Calculated properties

With HSE03, we obtain for R-Nb₂O₅(010) surface (5.7 Å thick film) a theoretical smallest direct gap of 3.909 eV. Experiment gives bulk Nb2O5 (orthorhombic T-phase, Pbam) a band gap of 3.42 eV (powder, UV-vis spectroscopy).

With PET-OMAD-S (machine-learned potential), we obtain for Ir₂PbGe (#26) an energy of formation of 0.1 eV/atom.

With PBEsol, we obtain for a slab model of the (100) surface of RhAs (~11 Å thick, outermost As replaced by Sb) a mean distance to the nearest neighbour of 2.456 Å, a height between the outermost atoms of 10.95 Å and a distance from a replaced site to the nearest atom of the rest of the film of 2.636 Å.

With HSE12, we obtain for ordered Ge₀.₂₅Si₀.₇₅(001) surface (#59) (film thickness: 5.5 Å, termination: H) an electron affinity of 2.8 eV.

Calculations on a neutral vacant Ba site in Na₁₆Ba₆N (#229) (46-atom supercell) with HSE06 yield a density of states within about 0.4 eV of the Fermi level of 0.627 states/eV per atom.

Calculations on zinc blende GaN with DD-RSH-CAM yield a reflectance at 589 nm of 14.47 %, a refractive index at 589 nm of 2.228, an extinction coefficient at 589 nm of 0.000, a refractive index at 193 nm of 2.599 and an extinction coefficient at 193 nm of 0.405. When it is measured, the refractive index is 2.5 (zincblende, at 413 nm).

Calculations on Ag₂Cu₅(112̄0) surface (#166) (5.3 Å thick film) with r²SCAN yield a work function of 4.3 eV.

With r²SCAN, we obtain for Ti₃GaC(100) surface (#127) (8.7 Å thick film) a surface energy of 2.4 J/m2.

With r²SCAN, we obtain for a neutral O vacancy (site 2 of 4) in Sr3Zr2RuO9 (P4/mmm) (30-atom cell) a mean outward shift of the defect site's first shell of neighbours of 0.144 Å and a largest shift of a host atom of 0.313 Å.

Calculations on α-Ga₂O₃(0001) surface (6.7 Å thick film) with LDA yield a surface energy of 1.5 J/m2.

Calculations on a slab model of the (112̄0) surface of Fe₃CoNi (~7 Å thick, outermost Fe replaced by Ru) with PBEsol (remark: doubtful) yield a net moment of 0.9 μB/atom.

With PBEsol, we obtain for the (11-20) surface of Ba2PI (R-3m) (11.7 Å film) a surface energy of 0.6 J/m2.